Calculated properties

PBE gives CoTi2TaSi4 (No. 47) an average volume per atom of 14.2 Å3/atom.
SevenNet-0+D3(BJ) (machine-learned potential) predicts that TiSnPb2O6 (No. 225) (pressure: 3 GPa) has an average volume per atom of 12.8 Å3/atom.
PET-OMat-S (machine-learned potential) predicts that HfSi3O8 (P2) (-1.5% biaxial strain in the (001) plane) has an average volume per atom of 8.7 Å3/atom.
PBEsol+D3(BJ) predicts that Mg2PBr (No. 160) has an average volume per atom of 25.7 Å3/atom.
MACE-MPA-0 (machine-learned potential) predicts that Zn2SnMgO4 (No. 156) has an average volume per atom of 13.8 Å3/atom.
LDA predicts that β-FeB (No. 62) (NM calculation) has an average volume per atom of 7.5 Å3/atom. Measurements on FeB (Pnma) find a volume of 8.23 Å³/atom (300 K, diffraction).
r2SCAN predicts that Ba2LaSbO6 (R-3) has an average volume per atom of 16.1 Å3/atom.
PBE predicts that AgLa3GeS7 (No. 173) (ε_biax = -2% in the (0001) plane) has an average volume per atom of 23.0 Å3/atom.